At the r²SCAN+rVV10 level, LiGeBO4 (space group R-3, #148) shows a V/N of 9.8 Å^3/atom. Experiment gives LiGeBO4 (Fmm2) a volume of 9.97 Å³/atom (diffraction). According to HSE06+D3, Zn4Se2I3Br (space group C2, #5) has a V/N of 28.7 Å^3/atom. At the vdW-DF3-opt2 level, NbSiTe (space group P4/nmm, #129) shows a V/N of 20.8 Å^3/atom. According to r²SCAN+U, wurtzite LiF (nonmagnetic calculation) has a V/N of 9.8 Å^3/atom. As measured, LiF (Fm-3m) has a volume of 8.17 Å³/atom (diffraction). At the r2SCAN meta-GGA level, Ni3InAs (space group Pbcm) shows a V/N of 13.7 Å^3/atom. According to r2SCAN meta-GGA, SrCa2PN (space group Cc) has a V/N of 22.5 Å^3/atom. At the DFT (PBE) level, CdBr2Cl4 (space group P2/m, #10) shows a V/N of 33.1 Å^3/atom. At the r2SCAN meta-GGA level, CsOH (space group R3m) shows a V/N of 21.2 Å^3/atom. According to r2SCAN meta-GGA, Zr6Li10S17 (space group C2/m, #12) has a V/N of 18.4 Å^3/atom. At the r2SCAN meta-GGA level, NbGaPb2O6 (space group R3, #146) shows a V/N of 12.7 Å^3/atom. At the r2SCAN meta-GGA level, NaOs2Si2 (space group I4/mmm) shows a V/N of 16.4 Å^3/atom. At the DFT-LDA level, Ru3Rh3Ge8 (space group C2) shows a V/N of 15.2 Å^3/atom. According to r2SCAN meta-GGA, Ce3B2N4 (space group Immm, #71) has a V/N of 12.9 Å^3/atom. In the lab, Ce3B2N4 (Immm) shows a volume of 13.40 Å³/atom (diffraction). According to DFT (PBE), RhNb2H2 (space group I4/mmm, #139) has a V/N of 10.7 Å^3/atom. At the r²SCAN+rVV10 level, GaCs2SbCl6 (space group Fm-3m, #225) shows a V/N of 31.6 Å^3/atom. According to r2SCAN meta-GGA, ScPt3H (space group Pm-3m) has a V/N of 13.2 Å^3/atom. According to r2SCAN meta-GGA, CaNa2B2O5 (space group C2, #5) has a V/N of 12.6 Å^3/atom. At the r2SCAN meta-GGA level, MoTaH3 (space group P4/nmm, #129) shows a V/N of 8.3 Å^3/atom. According to r²SCAN+rVV10, Bi2AuAc (space group I4/mmm, #139) has a V/N of 29.5 Å^3/atom. According to HSE06 hybrid DFT, zircon-type TaBO4 has a V/N of 8.8 Å^3/atom. In the lab, it shows a volume of 8.82 Å³/atom (diffraction). According to r2SCAN meta-GGA, Zn2SrSi2 (space group I4/mmm, #139) has a V/N of 19.0 Å^3/atom. At the r2SCAN meta-GGA level, CdAgTaTi2 (space group I4mm, #107) shows a V/N of 17.8 Å^3/atom. At the r2SCAN meta-GGA level, PtCdBa2O4 (space group P4/mmm, #123) shows a V/N of 16.7 Å^3/atom. At the r²SCAN+D4 level, Te2SeO7 (space group Pnma) shows a V/N of 15.2 Å^3/atom.